Calculated properties

DFT-r2SCAN run on InGeS3 (space group P-31m) finished: volume = 23.7 Å³ per atom
DFT-r2SCAN run on MoHfO₄(010) slab (space group P2/c) finished: γ_surf = 1.49 J m⁻²
r²SCAN+U run on cochromite (cobalt chromite) finished: bulk elastic modulus = 198 GPa [expt.: bulk modulus = 209 GPa (powder, synchrotron XRD in diamond anvil cell)]
DFT-r2SCAN run on Ga₂HgSe₃ (space group P2₁/m) finished: E_form = -0.53 eV atom⁻¹